Computed values

Pb3NbPO8 (R3m) (on the lattice of Pb3VPO8) was studied in rev-vdW-DF2, where its calculated band-gap energy equals 2.90 eV. Within PBEsol, KLaSn₂O₆ (P4/mmm) (uniaxially strained by -1% along [001]) is found to have a calculated band-gap energy of 1.47 eV. alpha-V2O5 (Pmmn) was studied in B3LYP, where its calculated band-gap energy equals 3.52 eV. Experimentally, V2O5 (Pmmn) has a band gap of 2.23 eV. MoWO₆ (P4mm) was studied in HSE06@PBE, where its calculated band-gap energy equals 1.80 eV. Within HSE06, BeZnO2 (P3m1) is found to have a calculated band-gap energy of 2.71 eV. In₄NPAs₂ (Cm) (ε_biax = +2% in the (001) plane, all other strains zero) was studied in r²SCAN, where its calculated band-gap energy equals 0.00 eV. An atomically thin sheet of BiInSe₃ was studied in PBE+rVV10L, where its calculated band-gap energy equals 1.09 eV. Within r²SCAN, Mn₃ZnN (Pm3̄m) (-3% (001) biaxial strain) is found to have a calculated band-gap energy of 0.00 eV. Zn2HfSiO6 (R3) was studied in PBE, where its calculated band-gap energy equals 3.27 eV. CdZrO2Br2 (P4mm) was studied in PBE0@PBE, where its calculated band-gap energy equals 3.78 eV. An atomically thin sheet of TiSnSe₄ (biaxial in-plane strain ε = +2.4%) was studied in LDA, where its calculated band-gap energy equals 0.00 eV. Ga3PO7 (R3m) was studied in PBEsol+U, where its calculated band-gap energy equals 3.28 eV. Sc₂Ge₂S₅ (P3̄m1) was studied in HSE06, where its calculated band-gap energy equals 1.36 eV. Within r²SCAN, an atomically thin sheet of PbSnO₂ (+1.5% uniaxial strain along the shortest lattice vector, other dimensions fixed) is found to have a calculated band-gap energy of 2.85 eV. Within GFN1-xTB (tight binding), an atomically thin sheet of WS₂ is found to have a calculated band-gap energy of 2.16 eV. Zn₄WO₇ (F4̄3m) (ε_biax = +2% in the (111) plane, all other strains zero) was studied in HSE06@PBE, where its calculated band-gap energy equals 4.51 eV. Within HSE06, Y₂ScGaN₄ (R3̄m) is found to have a calculated band-gap energy of 1.58 eV. HfZrO4 (Pc) (+2.25% uniaxial strain along [001], other dimensions held) was studied in HSE06@PBE, where its calculated band-gap energy equals 5.75 eV. wurtzite MgO (P63mc) was studied in B3LYP, where its calculated band-gap energy equals 5.58 eV. In the lab, MgO (Fm-3m) shows a band gap of 7.8 eV. A sheet of Fe2SeTe was studied in PBEsol, where its calculated band-gap energy equals 0.00 eV. Within PBEsol, BeSiAs₂ (R3m) is found to have a calculated band-gap energy of 0.00 eV. MgHg₄Se₂Te₃ (I4̄m2) was studied in LDA, where its calculated band-gap energy equals 0.00 eV. SnO (Cmc2₁) was studied in LDA, where its calculated band-gap energy equals 1.12 eV. As measured, SnO (P4/nmm) has a band gap of 0.7 eV (indirect, approximate). Within PBE0, Al₂AsSb (R3m) (uniaxially strained by +3% along [112̄0]) is found to have a calculated band-gap energy of 1.51 eV. Within r²SCAN, Cd₅STe₄ (R3m) is found to have a calculated band-gap energy of 0.72 eV. Within HSE06@PBE, CdSnO₂ (P2₁/m) is found to have a calculated band-gap energy of 1.07 eV. In₂GaAlAs₄ (P4̄m2) (cell parameters taken from In₂GaAlSb₄) was studied in r²SCAN, where its calculated band-gap energy equals 0.00 eV. Within PBE, Pb4Se3Te (R-3m) is found to have a calculated band-gap energy of 0.38 eV. Mg₃SiGe₂N₆ (P31m) (ordering with P31m symmetry, 67% of pairs unlike) was studied in PBE0, where its calculated band-gap energy equals 2.53 eV. Within LDA, AgInTe₂ (P3m1) is found to have a calculated band-gap energy of 0.00 eV. In experiments on AgInTe2 (I-42d), the band gap is 1.04 eV. Within HSE06+D3(BJ), CdZnO₂ (P3m1) (-2.25% (0001) biaxial strain) is found to have a calculated band-gap energy of 1.08 eV. In2AlSbAs2 (Imm2) (on the lattice of In2GaSbAs2) was studied in HSE06, where its calculated band-gap energy equals 1.01 eV.